Simulation summary

formula; symmetry; case; functional; remark; result; observed
AlMo₂C MAX phase; -; -; DFT-r2SCAN; -; enthalpy of formation -0.17 eV atom⁻¹; -
PbSr₇Ba₂₄O₃₂; R3m, No. 160; -; DFT-r2SCAN; -; "D_calc 5.86 g cm⁻³; formation energy with respect to competing phases 34 meV atom⁻¹; atomization energy per atom 5.16 eV atom⁻¹"; -
Zr₄Sr₄O₁₁; Pm, No. 6; interstitial Cu; DFT-r2SCAN; may include the filling of a band; E_b of one added Cu atom -2.82 eV; -
NiSc₄Te; Pnma, No. 62; -; r2SCAN+rVV10; -; "D_calc 4.86 g cm⁻³; formation energy with respect to competing phases 13 meV atom⁻¹; atomization energy per atom 4.68 eV atom⁻¹; DOS at the Fermi level 0.88 per eV per atom"; -
Ti₄Cr₂Ba₂O₁₃; C2/m, No. 12; -; r2SCAN+U; -; "largest atom-resolved magnetic moment 2.35 μ_B; magnetisation μ_0M 0.00 T; energy gain of the FM state over the most stable alternative spin configuration -6 meV per magnetic atom"; -
α-Al₂SrO₄; -; atoms: as cut; G0W0@r2SCAN; -; calculated QP gap at the G0W0 level 7.39 eV; band gap = 6.5 eV
In₂TeSe₄; C2/m, No. 12; -; DFT-HSE06; -; calculated band gap 1.34 eV; -
BiRh₃H; Pm3̄m, No. 221; (111) slab; the study of adsorption in BEEF-vdW (on RPBE's structures); -; "standard deviation of the hydrogen adsorption energy over the BEEF-vdW ensemble 0.09 eV; σ(E_ads) of OOH from the BEEF-vdW ensemble 0.42 eV; BEEF-vdW error estimate for the adsorption energy of H relative to that of OOH 0.37 eV"; -
Sc₂YO₄; Cmmm, No. 65; (110) slab; r2SCAN+rVV10; -; work function 2.36 eV; -
CrNi6Sn; P-6m2; -; DFT-r2SCAN; -; "largest atom-resolved magnetic moment 2.88 μ_B; magnetisation μ_0M 0.09 T; absolute DOS spin polarization at E_F 29 %; energy gain of the FM state over the most stable alternative spin configuration -21 meV per magnetic atom"; -
Hf₄CN₃; R3̄m, No. 166; (011̄8) slab; RPBE; -; adsorption energy of atomic hydrogen at the GGA-RPBE level -0.39 eV; -
Hf₆C₅S; C2/m, No. 12; -; DFT-r2SCAN; -; "D_calc 12.11 g cm⁻³; atomization energy per atom 7.76 eV atom⁻¹; DOS at the Fermi level 0.202 per eV per atom"; -
ZnNi₆W; Cmmm, No. 65; -; DFT-r2SCAN; -; atomic volume 11.3 A^3/atom; -
RuLiSb; P4/nmm, No. 129; (001) slab; DFT-r2SCAN; -; "adsorption energy E_ads of H at the r2SCAN level 0.37 eV; CH₃ adsorption energy (r2SCAN) 1.16 eV; ΔE(H*) − ΔE(CH₃*) computed with r2SCAN -0.79 eV"; -
CrHf₂₄Si₁₅; Imm2, No. 44; -; DFT-r2SCAN; -; bulk modulus B_0 147 GPa; -
Au5ZnGa; Cmcm; -; DFT-r2SCAN; -; "shear elastic modulus 21 GPa; modulus of elasticity 59 GPa"; -
MnPd2Cu5; Pbam; -; DFT-r2SCAN; -; atomic volume 12.8 A^3/atom; -
MgZn₇O₁₆; R3̄, No. 148; -; r2SCANh; -; enthalpy of formation -1.02 eV atom⁻¹; -
CuTaSi; Pnma, No. 62; -; DFT-r2SCAN; -; "shear elastic modulus 108 GPa; modulus of elasticity 276 GPa"; -
Rh₃Fe₄CoZn₄O₁₆; C2/m, No. 12; -; DFT-HSE06; -; "D_calc 6.20 g cm⁻³; formation energy with respect to competing phases 7 meV atom⁻¹"; -
LiSb₂Te₄; R3̄m, No. 166; -; r2SCAN+rVV10; -; magnetic moment per atom 0.00 μB/atom; -
CoFeMn₂P₂; Pmc2₁, No. 26; -; DFT-r2SCAN; -; magnetic moment per atom 0.00 μB/atom; -
μ-Co₆Ta₇; -; (0001) slab; the study of adsorption in BEEF-vdW (on RPBE's structures); -; standard deviation of the hydrogen adsorption energy over the BEEF-vdW ensemble 0.05 eV; -
CoAl2Si2; C2/m; -; DFT-r2SCAN; -; average energy of a set of vacancies 0.59 eV; -
Sr3Pt2Zn; Pnma; neutral Pt vacancy; DFT-r2SCAN; -; net magnetic moment of the vacancy supercell relative to the pristine supercell 0.00 μ_B; -
Sc₂GdN₃; P3̄m1, No. 164; -; DFT-r2SCAN; the magnetic order is undecided; "largest atom-resolved magnetic moment 6.89 μ_B; magnetisation μ_0M 1.07 T; absolute DOS spin polarization at E_F 100 %; energy gain of the FM state over the most stable alternative spin configuration 1 meV per magnetic atom"; -
PbIn2O5; Cmcm; -; the study of doping limits (r2SCAN, against HSE06's band edges); -; "E_C − E_F at the n-type doping limit -0.72 eV; p-type pinning energy relative to the VBM 1.67 eV"; -
Ni₅LiSi₃; P6₃/mcm, No. 193; -; DFT-r2SCAN; -; atomic volume 10.8 A^3/atom; -
Ni₂Fe₇; P3̄m1, No. 164; -; DFT-r2SCAN; -; "largest atom-resolved magnetic moment 3.02 μ_B; magnetisation μ_0M 2.38 T; absolute DOS spin polarization at E_F 52 %; energy gain of the FM state over the most stable alternative spin configuration 119 meV per magnetic atom"; -
Ti3P-type Nb₃Si; P4₂/n, No. 86; (110) slab; r2SCAN+rVV10; -; work function 3.74 eV; -
Nb₃P; P4₂/n, No. 86; -; DFT-r2SCAN; -; "weighted surface energy of the Wulff shape 2.25 J/m2; Wulff area fraction of the main facet family 33 %; flatness of the equilibrium crystal shape 1; elongation of the crystal's equilibrium form 1.09; particle sphericity from the Wulff construction 0.96; E_form (5 nm NP) -0.438 eV atom⁻¹"; -
Sn₂MgO₃; Pnma, No. 62; -; DD-r2SCANH with spin-orbit coupling; -; calculated band gap 1.98 eV; -